Simulation summary

Task: estimate the DFT (PBEsol) result for CuNb5 (Cmmm) (remark: without LO-TO splitting).
Answer: ω_max(Γ) 222 1/cm

Task: estimate the Stillinger-Weber (force field) result for ordered CdS0.2Te0.8 (R3m) (uniaxially strained by +0.8% along [1-100]) (remark: without LO-TO splitting).
Answer: ω_max(Γ) 330 1/cm

Task: estimate the GFN1-xTB (tight binding) result for zinc-blende SiGe (F-43m) (remark: without LO-TO splitting).
Answer: ω_max(Γ) 332 1/cm
In the lab, Si0.5Ge0.5 (diamond-type random alloy, Fd-3m) shows a highest zone-centre phonon of 490 cm⁻¹ (film, 300 K, Raman scattering).

Q: What does DFT (PBEsol) give for L21 CrCo2In (lattice parameters set to TiCo2In values) (remark: without LO-TO splitting)?
A: The ω_max(Γ) is 219 1/cm.

Q: What does DFT (PBEsol) give for SrCdOSe (P63mc) (lattice parameters set to BaCdOSe values) (remark: without LO-TO splitting)?
A: The ω_max(Γ) is 484 1/cm.

Q: What does DFT (PBEsol) give for AgCuHgSiTe4 (I-4) (remark: without LO-TO splitting)?
A: The ω_max(Γ) is 340 1/cm.

Q: What does DFT (PBEsol) give for cubic gallium mononitride (remark: without LO-TO splitting)?
A: The ω_max(Γ) is 537 1/cm.
When it is measured, the highest zone-centre phonon is 552 cm⁻¹.

Q: What does DFT-LDA give for 2H-elemental silicon (remark: without LO-TO splitting)?
A: The ω_max(Γ) is 508 1/cm.
Measurements on it find a highest zone-centre phonon of 516 cm⁻¹ (4-layer polytype, powder, Raman at room temperature).